Crystal  Symmetry  Functional  Result  experiment
francium rubidium selenide (Fr3RbSe2)  P-4m2  r2SCAN+rVV10  nearest neighbours (Fr–Se) 3.59 Å; nearest neighbours (Rb–Se) 3.59 Å  -
Hf-V-Pd compound Hf3VPd12  P4/mmm  r²SCAN  states at Fermi level with spin-orbit coupling 0.23 per eV per atom  -
calcium ruthenium tin nitride (Ca2RuSnN)  P4/mmm  r²SCAN  energy of formation -0.60 eV per atom  -
Mg-V-Ni-Bi compound Mg2VNi3Bi3  Cc  HSE  calculated band gap 0.16 eV  -
C3H5LiO4  P21/c  r2SCAN+rVV10  hole density of states mass 8.9 m_e; effective density of valence states at 300 K 6.7e+20 per cm³; distance to the next valence band 0.00 eV  -
silver manganese indium chloride (AgMnInCl6)  P42nm  r2SCAN+U  electrons per atom (filled shells, In 5p) 1.4; electrons per atom (filled shells, Cl 3p) 5.5; band centre from the valence band top (filled shells, Cl 3p) -2.71 eV  -
Cs2(N3)Br  P4/mbm  r2SCAN+rVV10  distance to the next valence band 0.16 eV  -
lead neptunium oxide (Pb2NpO5)  Immm  r2SCAN+U  calculated least direct gap 2.23 eV; calculated band gap with spin-orbit coupling 1.81 eV  -
Co2FeGe  P4/mmm  r²SCAN  states at the Fermi level per eV per atom of its element (Co 3d) 0.16; states at the Fermi level per eV per atom of its element (Fe 3d) 0.16; states at the Fermi level per eV per atom of its element (Ge 4s) 0.073; states at the Fermi level per eV per atom of its element (Ge 4p) 0.16  -
Y3CoAl3Ge2  P-62m  r²SCAN  colour CIELAB (L*) 76; colour CIELAB (a*) -1; colour CIELAB (b*) 0.00; colour CIELAB (C*) 1  -
CoHfBC  P4/nmm  r²SCAN  elastic constant (C11) 424 GPa; elastic constant (C12) 181 GPa; elastic constant (C13) 152 GPa; elastic constant (C33) 451 GPa; elastic constant (C44) 114 GPa; elastic constant (C66) 200 GPa  -
palladium lead silicide (Pd5PbSi)  P4/mmm  r²SCAN  nearest neighbours (Pd–Si) 2.44 Å; nearest neighbours (Pd–Pb) 2.83 Å  -
PuSO7Te  P21/c  HSE  calculated band gap 3.11 eV  -
yttrium ruthenium iodide (Y6RuI10)  P-1  r2SCAN+rVV10  electron density of states mass 6.7 m_e; effective density of conduction states at 300 K 4.3e+20 per cm³; distance to the next conduction band 0.50 eV; hole mass 2.0 m_e; hole density of states mass 3.6 m_e; effective density of valence states at 300 K 1.7e+20 per cm³  -
K2TcF6 (potassium hexafluorotechnetate(IV))  P-3m1  r²SCAN  energy above hull 0.0 meV/atom; cohesive energy 4.33 eV/atom; density 3.62 g/cm³  -
C4H11NO2S  Pmn21  r2SCAN+rVV10  volume 8.3 Å³ per atom  volume 8.89 Å³/atom (100 K, diffraction)